DFT-HSE06 run on YBS3 (space group C2/m, #12), (001) in-plane biaxial strain of +0.75% finished: computed Eg (direct) = 2.614 eV, strain energy Es = 0.892 meV per atom, average in-plane stress (tensile positive) = 1.050 GPa
optB88-vdW run on Ca2Rh2Hg (space group Immm) (remark: doubtful: it includes the strain energy of another functional's geometry) finished: E_f = -0.49 eV per atom
DFT-HSE06 run on BaLa2ZrO6 (space group R3, #146) finished: E_f = -3.43 eV per atom
HSE06+BSE run on RbLuO2 (space group P6_3/mmc, #194) finished: RI at 589 nm (incl. excitons) = 1.953
DFT (LDA) run on NbMoGe4 (space group C2/m, #12) finished: DOS near EF (about ±0.2 eV) = 0.323 states/eV per atom
DFT-r2SCAN run on NbHfB2 (space group Amm2, #38) finished: λ = 0.332, electronic mean free path at T = 300 K = 9.236 nm
evGW0@PBEsol run on ZnIn2Se4 (space group P-42m, #111), (001) in-plane biaxial strain of -2% finished: computed Eg (direct) = 1.860 eV; vs measured: unstrained ZnIn2Se4 (alloy, I-42m): smallest direct gap 1.82 eV
MACE-MPA-0 (machine-learned potential) run on In3Sn2 (space group P-3m1, #164) finished: C44 = 13.22 GPa, Hill-averaged Poisson ratio = 0.385, polycrystalline P-wave velocity = 2.573 km s⁻¹, vt (polycrystal) = 1.113 km s⁻¹, Debye temperature derived from elastic moduli = 120.5 K
DFT-r2SCAN run on CsYIn2Br6 (space group R3, #146), cell parameters taken from CsLaIn2Br6 finished: lowest optical-branch frequency at the BZ center (negative for an imaginary mode) = 29.42 1/cm
DFT-PBEsol run on Ba3CaAg4Sn4 (space group C2) finished: bulk modulus = 46 GPa
DFT-PBEsol run on Al3PAs2 (space group P3m1, #156), -1% [1-100] uniaxial strain finished: lowest optical-branch frequency at the BZ center (negative for an imaginary mode) = 64.07 1/cm, average lattice thermal conductivity at 300 K = 45.69 W/(m K), basal-plane (⊥ c) lattice thermal conductivity at T = 300 K = 50.56 W/(m K), lattice contribution to the c-axis thermal conductivity at 300 K = 35.94 W/(m K), average lattice thermal conductivity of the isotopically pure crystal at 300 K = 45.69 W/(m K)
EAM (force field) run on PtPd2Au (space group P4/mmm, #123) finished: lowest optical-branch frequency at the BZ center (negative for an imaginary mode) = 95.55 1/cm
evGW@r²SCAN run on ordered Sc0.25In0.25Al0.5N (space group C2/m, #12), (100) in-plane biaxial strain of -0.8% finished: computed VBM–CBM gap = 3.76 eV
DFT-PBEsol run on CsKPdC2 (space group P3m1, #156) finished: lowest optical-branch frequency at the BZ center (negative for an imaginary mode) = 35.48 1/cm, orientationally averaged electronic relative permittivity εr,∞ = 5.428, static refractive index n(0) averaged over directions = 2.330
r²SCAN+SOC run on TaTiN2 (space group P321, #150) finished: computed VBM–CBM gap = 0.00 eV
DFT-r2SCAN run on ScReNi4 (space group F-43m, #216) finished: E_f = -0.13 eV per atom
DFT-PBEsol run on cubic diamond (C), -2.4% [111] uniaxial strain finished: strain energy Es = 13.09 meV per atom, σ (uniaxial, tension positive) = -31.11 GPa
DFT-PBEsol run on ordered Ba0.25Ca0.75Te (space group P4/mmm, #123) finished: volume = 34.2 Å³ per atom
DFT (LDA) run on WC-type ZrS (space group P-6m2), -2% biaxial strain in the (10-10) plane finished: DOS near EF (about ±0.2 eV) = 0.146 states/eV per atom, strain energy Es = 13.19 meV per atom, average in-plane stress (tensile positive) = -6.223 GPa, Fermi velocity averaged over the Fermi surface = 2.846 10⁵ m/s
DFT-r2SCAN run on ordered Cd0.6Hg0.4S0.8Se0.2 (space group R3m, #160) finished: electron effective mass = 0.07 mₑ
PET-OMAD-S (machine-learned potential) run on CaZr2Ir2 (space group I4/mmm, #139), (001) in-plane biaxial strain of -1.5% finished: volume = 21.6 Å³ per atom
HSE06+D3(BJ) run on HgGaF4 (space group P-1) finished: computed VBM–CBM gap = 3.61 eV
rVV10 run on Ti4MoS5Se5 (space group P3m1, #156) finished: C33 = 48.89 GPa, C44 = 14.08 GPa, Hill-averaged Poisson ratio = 0.238
DFT-PBEsol run on marcasite FeS2 (space group Pnnm, #58), at a pressure of 2 GPa finished: bulk modulus = 183 GPa; vs measured: FeS2 (marcasite, Pnnm) at ambient pressure: bulk modulus 146.5 GPa (298 K, DAC XRD compression)